Relaxed structures from a DFT study of GaSb (F-43m) with Ge on 6.25% of the Ga sites (1.1×10²¹ cm⁻³); periodic array of neutral dopants, at the undoped r2SCAN+rVV10 lattice

They can include metastable forms, forms that only their symmetry keeps from distorting, and reference structures, such as a clean host or a free molecule. Many lattices were held, and may come from another functional.

A doped cell (Ga15GeSb16), relaxed in r2SCAN on the undoped crystal's lattice:
{"group": "I-43m", "cell": {"a": 12.209}, "sites": [["Ga", "6b", 0, 0, 0.5], ["Ga", "24g", 0.0014, 0.2505, 0.7495], ["Ge", "2a", 0, 0, 0], ["Sb", "8c", 0.1272, 0.1272, 0.1272], ["Sb", "24g", 0.1246, 0.375, 0.375]]}
